Crystal	Symmetry	Case	Theory	Remark	Result	expt.
Au3BiCu3Sn5	P3m1, trigonal	ε_biax = +2.4% in the (0001) plane	DFT (LDA)	-	D(E) averaged from about 0.4 eV below to about 0.4 eV above EF 0.385 states/eV per atom	-
Ge4SSe3	Cm, monoclinic	-	rev-vdW-DF2	-	conduction-band effective mass 0.24 m_e	-
O8Ti3Zr	P2, monoclinic	[001] axis strained uniaxially by -0.8%	GFN1-xTB (tight binding)	-	hole conductivity effective mass (directional harmonic mean) 1.341 m_e; energy difference ΔE with respect to the unstrained lattice 0.367 meV atom⁻¹; applied uniaxial stress (σ > 0 for tension) -1.581 GPa	-
Ba2NbO6Sc	P4/mmm, tetragonal	-	DFT-PBE	doubtful	hole conductivity effective mass (directional harmonic mean) 1.657 m_e	-
SnHgSeTe	Pm	-1.6% biaxial strain in the (100) plane	rVV10	-	calculated Eg 0.0 eV	-
GeSi	P3m1, trigonal	at 1 GPa	LAK	-	cell volume per atom 22 Å³/atom	-
H4K2Mg	I4/mmm, tetragonal	-	DFT-PBEsol	-	εs 8	-
CuO2Sn	-	freestanding sheet	DFT-PBE	-	unit-cell edge length a 3.844 Å; average nearest-neighbour interatomic distance 2.031 Å; z_max − z_min of the atomic positions 1.546 Å	-
Hg3O14V5	P31m, trigonal	-	PBE+U	-	magnetic moment per atom 0.0 Bohr magnetons per atom	-
Fe7W	Im-3m	+1.5% shear strain between [110] and [001]	DFT-PBEsol	-	average nearest-neighbour interatomic distance 2.453 Å; shortest W nearest-neighbour distance 2.453 Å; first-shell W bond distance (max.) 2.488 Å	-
MgZn3O4	P3m1	-3% uniaxial strain along [0001]	SevenNet-0 (machine-learned potential)	-	energy difference ΔE with respect to the unstrained lattice 4.519 meV atom⁻¹; applied uniaxial stress (σ > 0 for tension) -3.704 GPa	-
AgIn2	P6/mmm, hexagonal	-	DFT-PBEsol	-	ΔHf 0.2 eV/atom	-
Au2ZnSnTe4	I-42m	+2.25% shear strain between [110] and [001]	DFT-PBEsol	-	average nearest-neighbour interatomic distance 2.684 Å; shortest Te nearest-neighbour distance 2.646 Å; first-shell Te bond distance (max.) 2.851 Å	-
CSiTaV	R3m, rhombohedral	at 10 GPa	WC	-	D(E) averaged from about 0.2 eV below to about 0.2 eV above EF 0.907 states/eV per atom; average vF 3.412 10⁵ m/s	-
CN2Nb6	P312, trigonal	-	DFT-PBE	-	D(E) averaged from about 0.2 eV below to about 0.2 eV above EF 0.338 states/eV per atom	-
rock-salt CTi	-	-	LAK	-	cell volume per atom 10 Å³/atom	volume = 10.13 Å³/atom (diffraction)
GeSi3	R3m, rhombohedral	-	GFN1-xTB (tight binding)	-	lowest zone-center optical phonon frequency (negative if imaginary) 79.12 cm-1	-
SmSI-type ClHfN	-	ε_biax = +2.4% in the (0001) plane	PBE+D3(BJ)	-	cell volume per atom 18 Å³/atom	-
Hf4S5Se3	-	freestanding sheet	DFT (LDA)	-	calculated direct band gap 0.638 eV	-
CoCuSb6	Pmn21, orthorhombic	[010] axis strained uniaxially by +3%	r²SCAN+rVV10	-	D(E) averaged from about 0.4 eV below to about 0.4 eV above EF 0.477 states/eV per atom	-
CdSnO3	R32	-	DFT-PBEsol	-	conduction-band effective mass 0.15 m_e	-
INaO4	I41/a, tetragonal	[110] axis strained uniaxially by +2.4%	DFT (LDA)	-	unit-cell edge length c 11.29 Å; ρ 4.574 g/cm^3; average nearest-neighbour interatomic distance 1.887 Å; shortest I nearest-neighbour distance 1.781 Å; first-shell I bond distance (max.) 1.785 Å; average transverse strain -0.654 %	unstrained INaO4 (scheelite type, I41/a): a = 5.32, c = 11.93 Å, density = 4.174 g/cm³ (single crystal, X-ray density, X-ray diffraction)
Bi2O2Se	I4/mmm, tetragonal	[001] axis strained uniaxially by +4.5%	PBE+D3(BJ)	-	energy difference ΔE with respect to the unstrained lattice 12.03 meV atom⁻¹; applied uniaxial stress (σ > 0 for tension) 4.494 GPa	-
L21 Co2SnTi	-	-	DFT-PBE	doubtful: the average over energy may be far from the value at the Fermi level itself, and can even change the other way	near-EF spin polarization 77.71 %	-
O4SiTi	P-6m2, hexagonal	-	DFT-HSE06	-	calculated Eg 5.6 eV	-
Mo3N5W2	P-6m2, hexagonal	-	WC	doubtful: it includes the strain energy of another functional's geometry	ΔHf -0.6 eV/atom	-
Bi2Te3-type In2Te3	R-3m, rhombohedral	-	PBE+D3(BJ)	-	unit-cell edge length a 4.284 Å; unit-cell edge length c 28.29 Å; ρ 6.784 g/cm^3; average nearest-neighbour interatomic distance 2.950 Å; minimum pair distance r_min around In sites 2.905 Å	a = 4.27, c = 29.65 Å (tetradymite type, high-pressure phase); In2Te3 (α, F-43m): density = 5.79 g/cm³ (300 K)
Ge2SSe3Sn2	Pm, monoclinic	applied [010]–[001] shear of +3.6%	HSE06@PBE	-	calculated direct band gap 1.382 eV	-
ZnCdAl	P4mm	-3% uniaxial strain along [110]	DFT-PBEsol	-	cell volume per atom 18 Å³/atom	-
AgAlCoCu	I-4m2, tetragonal	-	EAM (force field)	-	incompressibility 128 GPa	-
As2S6SnTl2	P-3, trigonal	-	DFT-PBEsol	without LO-TO splitting	highest Γ-point phonon frequency 384 cm-1	-
Si2TaZr	P4/mmm, tetragonal	-	MACE-MPA-0 (machine-learned potential)	-	shear modulus (VRH average) 75.10 GPa; Hill Young's modulus EH 188.9 GPa; elastic stiffness coefficient c11 230.5 GPa; elastic stiffness coefficient c12 148.5 GPa; elastic stiffness coefficient c13 10.70 GPa; elastic stiffness coefficient c33 368.2 GPa	-